1. LiZrRhGe (F-43m): WC calculated minimum vertical band gap 1.904 eV
2. MgBiO₃ (R3̄), (101̄0) in-plane biaxial strain of -2%: r²SCAN E(ε) − E(0) 8.356 meV atom⁻¹, average in-plane stress (tensile positive) -5.025 GPa
3. PtClBr₃ (Cc): B1WC calculated band gap Eg 2.06 eV
4. Ba2HgTe2F2 (P-4m2): LAK (remark: doubtful: it includes the strain energy of another functional's geometry) formation energy -2.41 eV per atom
5. m-gallium(II) telluride: rVV10 formation energy -0.34 eV per atom [experimental value: formation enthalpy = -78 kJ/mol (298 K, calorimetry)]
6. CdPtSn (F-43m): DFT-LDA density of states N(E) averaged over approximately EF ± 0.2 eV 0.390 states/eV per atom, average vF 10.76 10⁵ m/s, VRH shear modulus G 26.29 GPa, isotropic Young's modulus in the Voigt–Reuss–Hill (VRH) scheme 73.48 GPa, elastic stiffness coefficient c11 151.2 GPa, elastic stiffness coefficient c12 103.7 GPa
7. ZnRuGa (Cmcm): optB88-vdW density of states N(E) averaged over approximately EF ± 0.2 eV 0.454 states/eV per atom
8. KMg₄Sb₃ (R3̄m), (0001) in-plane biaxial strain of +2%: HSE lattice parameter a 4.822 Å, lattice parameter c 37.49 Å, volumetric mass density 3.310 g/cc, mean nearest-neighbour (NN) spacing 2.916 Å, distance from magnesium to the closest atom in its first coordination shell 2.736 Å, maximum first-shell bond length around magnesium 3.013 Å
9. Cs₂Sn₂Br₃Cl₂I (Amm2): SevenNet-l3i5 (machine-learned potential) (remark: doubtful) maximum zone-centre phonon frequency ω_max of the modelled cell 145.4 cm⁻¹
10. In₂Si₂S₃O₃ (P1): HLE16 (remark: doubtful) conduction-band effective mass 0.49 mₑ
11. SnTiO₃ (P2₁/m), (010) in-plane biaxial strain of -2.4%: DSH calculated band gap Eg 3.50 eV [experimental value: unstrained SnTiO3 (R-3): band gap = 1.82 eV (powder, diffuse reflectance)]
12. wurtzite BeS (P63mc), at 4.5 GPa: HSEsol frequency of the lowest Γ-point optical mode (negative values denote imaginary frequencies) 160.7 cm⁻¹
13. CaMg₃La₂ (P4/mmm): r²SCAN+SOC density of states N(E) averaged over approximately EF ± 0.2 eV 0.847 states/eV per atom
14. Li4AgBr5 (R3m): vdW-DF-C09 formation energy -1.55 eV per atom
15. CuAl2-type Ta2Ni (I4/mcm), -3% biaxial strain in the (001) plane: PET-MAD-S 1.6 (machine-learned potential) mean atomic volume 14.8 Å3/atom [experimental value: unstrained Ta2Ni (I4/mcm): volume = 15.55 Å³/atom (diffraction)]
16. KLiCu₂Se₂ (C2/m): HSE mean atomic volume 19.9 Å3/atom
17. TiNbP₂ (P3̄m1): r²SCAN bulk resistivity at room temperature 37.0 μΩ·cm
18. Sr2CrNbO6 (C2/m), at 4 GPa: HSE (remark: not the ground state) total magnetic moment per atom 0.30 μB/atom
19. Pd₃PtAg₂S₆ (P3̄m1), external pressure of 8 GPa: HSE lattice parameter a 6.852 Å, lattice parameter c 5.018 Å, volumetric mass density 7.508 g/cc, mean nearest-neighbour (NN) spacing 2.370 Å, distance from sulfur to the closest atom in its first coordination shell 2.299 Å, maximum first-shell bond length around sulfur 2.367 Å
20. InGa3AlN5 (R3m), +1.6% biaxial strain in the (0001) plane: HSE (remark: without LO-TO splitting) highest phonon wavenumber at q = 0 (without LO–TO splitting) 784 cm⁻¹
21. Ba₂Nb₂O₇ (C2/m), uniaxially strained by +1.5% along [010]: MACE-MPA-0 (machine-learned potential) E(ε) − E(0) 0.536 meV atom⁻¹, uniaxial normal stress (compression negative) 0.550 GPa
22. ZnO (R3m): r²SCAN frequency of the lowest Γ-point optical mode (negative values denote imaginary frequencies) 79.30 cm⁻¹, average lattice thermal conductivity at 300 K 42.04 W m⁻¹ K⁻¹, basal-plane (⊥ c) lattice thermal conductivity at T = 300 K 41.90 W m⁻¹ K⁻¹, κL,c(300 K) 42.33 W m⁻¹ K⁻¹, average lattice thermal conductivity of the isotopically pure crystal at 300 K 46.70 W m⁻¹ K⁻¹ [experimental value: ZnO (P63mc): thermal conductivity = 54 W/(m K) (single crystal, along c, 300 K); ZnO (wurtzite, P63mc): thermal conductivity = 0.54 W/(cm K), or 54 W/(m K) (approximate value), thermal conductivity = 60 W/(m K) (in the basal plane)]
23. MgYCuGa (F4̄3m): BEEF-vdW frequency of the lowest Γ-point optical mode (negative values denote imaginary frequencies) 105.0 cm⁻¹
24. SnBi₂S₂Te₂ (R3m): vdW-DF-cx (remark: doubtful: it includes the strain energy of another functional's geometry) formation energy -0.37 eV per atom
25. zinc-blende gallium antimonide (F4̄3m), +2.4% [001]/[110] shear strain: TASK calculated band gap Eg 0.62 eV [experimental value: unstrained GaSb (cubic, F-43m): band gap = 0.72 eV (300 K)]
26. ScInSb₂Se₆ (Pm): HSE06+D3(BJ) mean atomic volume 24.9 Å3/atom
27. titanium diantimonide (TiSb₂) (P4/nmm): GGA-PBEsol density of states N(E) averaged over approximately EF ± 0.2 eV 0.528 states/eV per atom, Drude plasma energy ħω_p averaged over directions 3.303 eV, ħω_p,ab 3.868 eV, intraband plasma energy for polarisation parallel to the c axis 1.675 eV, mean ρ0 × λ over crystal directions 20.08 10⁻¹⁶ Ω m², resistivity–mean free path product in the basal plane 14.99 10⁻¹⁶ Ω m²
28. LaPd₂Au₄ (I4/mmm), constrained to the SrPd₂Au₄ lattice: r²SCAN ρab (phonon-limited, 300 K) 11.12 μΩ·cm, phonon-limited electrical resistivity ρc at 300 K 32.84 μΩ·cm, total EPC strength λ 0.239, electronic mean free path ℓ at 300 K 13.29 nm
29. Mg₄LaY (F4̄3m), (110) in-plane biaxial strain of -4.5%: GGA-PBEsol frequency of the lowest Γ-point optical mode (negative values denote imaginary frequencies) 68.79 cm⁻¹
30. RuIr₃ (P6̄m2): HSE calculated band gap Eg 0.00 eV
31. KVBr6 (C2/m): vdW-DF-cx (remark: doubtful: it includes the strain energy of another functional's geometry) formation energy -1.15 eV per atom
32. PtAu₂ (Cmcm): rSCAN (remark: doubtful: it includes the strain energy of another functional's geometry) formation energy 0.05 eV per atom